r2SCAN+rVV10 predicts that C<sub>22</sub>H<sub>3</sub> [P-1, #2] (non-spin-polarized) has a formation energy per atom of 0.00 eV/atom.

r2SCAN+rVV10 predicts that the (331) facet of C15 Laves phase BaPd<sub>2</sub> has a work function of 2.76 eV.

r2SCAN meta-GGA predicts that Sc<sub>2</sub>HfTi<sub>6</sub> [P6/mmm, #191] has a magnetic moment per atom of 0.00 Bohr magnetons per atom.

r2SCAN meta-GGA gives SrAg<sub>4</sub>Au [P-6m2, #187] a transport spin polarisation P<sub>t</sub> (negative for minority spin) of 0.00 %, a minimum plasma energy ħω_p over all directions of 5.31 eV, a free-carrier plasma frequency along the direction where it is highest of 7.77 eV, a ρλ figure of merit of 12.7 10⁻¹⁶ Ω m², a (ρλ)_min (best transport axis) of 9.0 10⁻¹⁶ Ω m² and a ρλ along the worst axis of 16.0 10⁻¹⁶ Ω m².

r2SCAN, from the Fermi surface gives CsSr<sub>2</sub>LaNi<sub>8</sub>P<sub>8</sub> [P4/nmm, #129] an average unscreened plasma frequency of 4.07 eV.

r2SCAN+rVV10 with the gap of HSE06, with independent particles gives Sn<sub>17</sub>Te<sub>7</sub>S<sub>24</sub>Cl<sub>20</sub> [P1, #1] an imaginary refractive index k of the film at 193 nm of 1.42 and a n<sub>film</sub>(193 nm) of 2.16.

r2SCAN+rVV10 predicts that Li<sub>2</sub>Sr<sub>5</sub>Ca<sub>10</sub>Si<sub>4</sub>S<sub>18</sub> [P3m1, #156] has a calculated Kane energy at the minimum direct band gap of 1.42 eV.

r2SCAN meta-GGA predicts that CeZr<sub>7</sub>O<sub>16</sub> [P-42m, #111] has a magnetic moment per atom of 0.00 Bohr magnetons per atom.

r2SCAN meta-GGA predicts that LiCu<sub>2</sub>S<sub>2</sub> [I-42d, #122] has a width of the transparency window above the lowest plasmon of 0.46 eV, a hyperbolic bandwidth of 0.00 eV, a CIE 1976 a,b chroma of 23, a CIE L* of 32, an a* (+ red, − green) of -23 and a b* of -6.

r2SCAN+rVV10 gives BiSbS<sub>3</sub> [R3m, #160] a magnetic moment per atom of 0.00 Bohr magnetons per atom.

r2SCAN+U+rVV10 gives RbMnZrF<sub>7</sub> [C2/m, #12] a mean atomic volume of 14.8 Å3/atom. Measurements on RbMnZrF7 (P21/m) find a volume of 15.07 Å³/atom (293 K, diffraction).

r2SCAN meta-GGA predicts that the (210) facet of Cs<sub>2</sub>LiBiO<sub>3</sub> [P2<sub>1</sub>3, #198] has a γ<sub>surf</sub> of 0.31 J/m2.

r2SCAN meta-GGA predicts that Ca3Ti2O7 [Pbcn] (remark: without LO-TO splitting) has a highest Γ-point phonon frequency of 817 cm^-1.

r2SCAN meta-GGA predicts that Y2Mg3Ru [P4/mmm] has a bulk modulus of 52 GPa.

r2SCAN, harmonic predicts that HfZrO [P31m] has a r2SCAN frequency of the lowest optical mode at Γ (negative values denote imaginary frequencies) of 115 cm^-1, a largest vibrational wavenumber at the Brillouin-zone centre (r2SCAN, LO shift omitted) of 450 cm^-1, a lowest r2SCAN phonon frequency at zone-boundary points q = G/2 (negative if imaginary) of 79 cm^-1, a phonon ω<sub>min</sub> (r2SCAN, negative if imaginary, else 0) of 0 cm^-1, a r²SCAN maximum phonon frequency ω<sub>max</sub> of 456 cm^-1 and a first moment of the normalized r2SCAN phonon density of states of 240 cm^-1.

r2SCAN+rVV10 gives BaSr<sub>2</sub>SnSeS<sub>3</sub> [Cm, #8] a calculated smallest direct gap of 1.64 eV.